First-principles data

formula  symmetry  system  method  remark  result  experiment
tetragonal Sr₄Mn₄SnGe₃  I4mm, tetragonal  -  DFT-PBEsol  not the ground state  bulk modulus 38 GPa  -
monoclinic Zr₂IClBr₄  Pm, monoclinic  -  r²SCAN+D3(BJ)  -  lattice constant a 6.771 Å; lattice constant b 6.274 Å; lattice constant c 6.870 Å; density 4.268 g/cm³; mean distance to the nearest neighbour 2.674 Å; β of the conventional cell 117.6 °  -
tetragonal ZnPd₅As  P4/mmm, tetragonal  in the MgPd₅As lattice  DFT-HSE06  without LO-TO splitting  top optical phonon 231 cm-1  -
orthorhombic Pb₂SeTe  Pmm2, orthorhombic  -  optPBE-vdW  -  calculated band gap 0.6 eV  PbSe0.5Te0.5 (alloy, Fm-3m): band gap 0.3 eV (300 K, optical gap)